Computed values

GGA-PBEsol predicts that the (001) surface of HfMoSi (Pnma) (12.2 Å film) has a density of states within about 0.2 eV of the Fermi level of 0.530 states/eV per atom.

HSE06@PBE gives the stannic sulfide(001) surface (No. 227) (film 10.4 angstroms in thickness) an electron affinity of 4.8 eV. Measurements on SnS2 (2H polytype, hexagonal layered, P-3m1) find an electron affinity of 4.16 eV (single crystal, (001) face, 300 K, IPES and XPS secondary electron cut-off).